When Sc4SiS2 (R-3m) is calculated with r²SCAN+rVV10, the formation enthalpy is -1.38 eV per atom.
When Cu2ZrSn (Fm-3m) is calculated with r²SCAN, the volume per atom is 16.4 Å3/atom.
When a (101)-oriented Sc7Pt2S2 surface (C2/m, no. 12) is calculated with r²SCAN, the surface energy is 1.09 J m⁻².
When a (201)-oriented Sc4Se3S surface (Cmmm, no. 65) is calculated with r²SCAN, the surface energy is 0.54 J m⁻².
We ran DD-RSH-CAM, as a correction to r²SCAN+rVV10 on a (001)-oriented Ag2CdSiSe3S surface (Cm, no. 8) and found that its ionisation energy (DD-RSH-CAM) is 5.60 eV and its DD-RSH-CAM electron affinity is 3.60 eV.
We ran DD-r²SCANH with spin-orbit coupling on strontium germanate (P-1, no. 2) and found that its calculated bandgap energy is 7.10 eV. As measured, SrGeO3 (cubic perovskite, Pm-3m) has a band gap of 2.7 eV.
When LiNiSnO4 (Imma) (start: HSE06) is calculated with spin-polarised G0W0@HSE06, the separation between the conduction band edge and the lowest unoccupied d level in G₀W₀ starting from HSE06 is 0.00 eV.
When AgGeSiP3 (Cm) is calculated with r²SCAN, the G is 42 GPa and the modulus of elasticity in tension is 107 GPa.